Formula, Symmetry, Case, Functional, Remark, Result, measured
BaSrRhH5, Imm2, "ε = +2.4% along [100], all other strain components zero", r2SCAN, -, CBM effective mass 0.68 m0, -
Rn, P6_3/mmc, -, HSEsol, -, calculated smallest valence-to-conduction band gap at the same k-point 5.991 eV; hole effective mass (harmonic mean over directions) 1.649 m0, -
In2Al4As5Bi, P3m1, -2.25% isotropic strain within the (0001) plane, OFR2, -, E(ε) − E(0) 12.32 meV per atom; ⟨σ∥⟩ (tension positive) -3.233 GPa, -
Tl2SnBr6, Fm-3m, -, PBEsol, -, E_f -0.9 eV atom⁻¹, -
Au3NiIn2, P3m1, -, HSE06, doubtful: it includes the strain energy of another functional's geometry, E_f 0.0 eV atom⁻¹, -
C4H11NO2, P2_1/c, at p = 1.5 GPa, r2SCAN+D3(BJ), -, CBM effective mass 1.13 m0, -
B2NAs, P3m1, -, rev-vdW-DF2, -, E_f 0.3 eV atom⁻¹, -
SrHfSn2O6, F-43m, -, MACE-MPA-0 (machine-learned potential), without LO-TO splitting, highest Γ-point phonon frequency 788 cm-1, -
In3Ag2Co2Sb3, P3m1, uniaxial strain ∥ [1-100]: -3.6%, r2SCAN, doubtful, E(ε) − E(0) 5.090 meV per atom, -
Cu6Se, R-3m, with the lattice vectors of Pd6Se, LDA, -, DOS within ~0.2 eV of EF 0.242 states/eV per atom, -
ordered In0.4Ga0.6As, Cm, -, HSE06, -, E_f -0.4 eV atom⁻¹, -
C10H14MgN4O8, P-1, at p = 1 GPa, HSE06+D3, -, mean atomic volume 9 Å³ per atom, "C10H14MgN4O8 (P-1) at ambient pressure: volume 9.69 Å³/atom (293 K, diffraction)"
Ni4Cu5Ru3, P3m1, -, r2SCAN, -, mean atomic volume 12 Å³ per atom, -
Cu2CdTiTe4, I-42m, -, r2SCAN, -, CBM effective mass 0.77 m0, -
K2SnI6, P2_1/c, -, HSE03, -, calculated smallest valence-to-conduction band gap at the same k-point 1.508 eV, -
Sn3PtS2Se6, P2/m, -, r2SCAN+D3(BJ), -, E_f -0.5 eV atom⁻¹, -